First-principles data

Q: What does DFT-HSE06 give for rhombohedral germanium(II) iodide (R-3m, rhombohedral)?
A: The theoretical minimum direct band gap is 2.69 eV.
Measurements on GeI2 (P-3m1) find a band gap of 2.59 eV (optical measurement).

Q: What does DFT-HSE06 give for orthorhombic GeBrCl (Pmm2, orthorhombic)?
A: The theoretical minimum direct band gap is 0.80 eV.

Q: What does DFT-HSE06 give for orthorhombic KP2N3F2 (Pnc2, orthorhombic)?
A: The theoretical minimum direct band gap is 6.34 eV.

Q: What does r2SCAN+rVV10 give for cubic ScPdP (F-43m, cubic)?
A: The theoretical minimum direct band gap is 1.21 eV.

Q: What does DFT-HSE06 give for hexagonal lutetium(III) iodide (P63/mmc, hexagonal)?
A: The theoretical minimum direct band gap is 2.98 eV.
In the lab, LuI3 (R-3) shows a band gap of 4.2 eV.

Q: What does DFT-HSE06 give for elpasolite Cs2NaScBr6 (Fm-3m)?
A: The theoretical minimum direct band gap is 4.54 eV.

Task: estimate the DFT-r2SCAN result for orthorhombic CaZn2AsP (Pnma, orthorhombic).
Answer: theoretical minimum direct band gap 0.93 eV

Task: estimate the DFT-HSE06 result for M-type lutetium orthotantalate.
Answer: theoretical minimum direct band gap 5.88 eV

Task: estimate the DFT-r2SCAN result for orthorhombic TlBiSiTe4 (I222, orthorhombic).
Answer: theoretical minimum direct band gap 1.26 eV

Q: What does DFT-HSE06 give for thallous fluoride-I?
A: The theoretical minimum direct band gap is 3.84 eV.

Q: What does DFT-HSE06 give for triclinic Rb2CdCr2O8·2H2O (P-1, triclinic)?
A: The theoretical minimum direct band gap is 4.19 eV.

Task: estimate the DFT-HSE06 result for cubic SnMoO4 (P213, cubic).
Answer: theoretical minimum direct band gap 3.85 eV

Task: estimate the DFT-HSE06 result for CaBAsO5 (P31).
Answer: theoretical minimum direct band gap 5.78 eV

Q: What does r2SCAN+rVV10 give for orthorhombic lead monoxide (Pmn21, orthorhombic)?
A: The theoretical minimum direct band gap is 2.33 eV.
As measured, PbO (P4/nmm) has a smallest direct gap of 2.84 eV (300 K, optical absorption).

Task: estimate the HSE06+D3 result for orthorhombic antimony telluride iodide (Pnma, orthorhombic).
Answer: theoretical minimum direct band gap 1.60 eV, ρ_calc 6.38 g cm⁻³ and signed distance to the hull of all other phases (positive above) -27 meV atom⁻¹
Measurements on SbTeI (Pnma) find a density of 5.96 g/cm³ (298 K, X-ray).

Q: What does DFT-r2SCAN give for orthorhombic Cs2LiNbO4 (Cmc21, orthorhombic)?
A: The theoretical minimum direct band gap is 4.99 eV.